Calculated properties

crystal & symmetry & case & measured & theory & calculated direct gap E$_g$,dir [eV] \\
\hline
Al$_2$LaO$_6$Y & No. 123 & pressurized to 1.5 GPa & - & PBE0@PBE & 6.051 \\
monoclinic AgAlAs2P2 & No. 5 & - & - & HSE06@PBE & 1.898 \\
Al$_2$InN$_3$ & No. 9 & -1.5% (001) biaxial strain & - & HSE06@PBE & 3.410 \\
wurtzite cadmium sulphide & No. 186 & -2.4% (0001) biaxial strain & unstrained CdS (greenockite, P63mc): band gap 2.4 eV & HSE06@PBE & 1.949 \\
HZO (HfZrO$_4$) & No. 7 & pressurized to 8 GPa & - & HSE06@PBE & 6.157 \\
zinc-blende CdSe & F-43m & - & band gap 1.7 eV (zincblende, 300 K) & HSE06@PBE & 1.457 \\
MgLaLuO4 & I4mm & - & - & HSE06@PBE & 4.865 \\
W3MoS8 & P-6m2 & - & Mo0.25W0.75S2 (alloy, P63/mmc): optical gap 1.9 eV (1 layer, reflectance contrast at room temperature) & HSE03 & 1.803 \\